Computed values

Compound, Space group, Case, Functional, Remark, Result, measured
zincblende beryllium telluride, -, -, DSH, -, calculated band gap 2.94 eV, band gap 2.7 eV (zincblende)
magnesium aluminum oxide, Cmcm, -, MACE-MPA-0 (machine-learned potential), -, volume 8.8 Å³/atom, MgAl2O4 (Fd-3m): volume 9.45 Å³/atom (diffraction)
BaAl2Te4, Cccm, -, vdW-DF2, -, volume 39.7 Å³/atom, BaAl2Te4 (P4/nbm): volume 34.77 Å³/atom (diffraction)
SnGe3RuP4, P1, -, LAK, -, electron effective mass 0.26 m_e, -
Ti2TaNbCu8, C2/m, "under biaxial strain of +2% in the (010) plane, other dimensions fixed", r²SCAN, without LO-TO splitting, highest zone-center phonon 297 cm-1, -
GaAl5N6, P3m1, -, M06-2X, -, calculated smallest direct gap 7.806 eV, -
PbGeSi6, Cm, -, optB86b-vdW, -, volume 22.9 Å³/atom, -
Sr2NaLaIr, P4/mmm, on the lattice of Sr2CaLaIr, WC, -, calculated band gap 0.00 eV, -
ZnAl2SnBi4, I-42m, -, r2SCAN+SOC, -, volume 33.7 Å³/atom, -
Lu2YBiO6, R3, -, GGA-PBEsol, -, static dielectric constant 23.8, -
TiRu2AgAl2, Cmmm, -, HSE, -, formation energy -0.60 eV/atom, -
Ag2PbSeTe2, Cmc21, -, HISS, doubtful, calculated smallest direct gap 0.290 eV, -
Cd2Sn3O8, C2/m, -, DFT-LDA, doubtful, hole mass (harmonic mean over directions) 2.534 m_e, -
laitakarite (Bi4Se2S), -, under an applied pressure of 1.5 GPa, HSE06+D3(BJ), without LO-TO splitting, highest zone-center phonon 230 cm-1, -
Sr2CdO3, I4/mmm, -, r²SCAN, -, calculated smallest direct gap 2.226 eV, -
Ga2Al2N3As, P3m1, +2% equibiaxial strain in (0001), GGA-PBEsol, -, lowest optical phonon at the zone centre (negative if imaginary) 55.04 cm⁻¹, -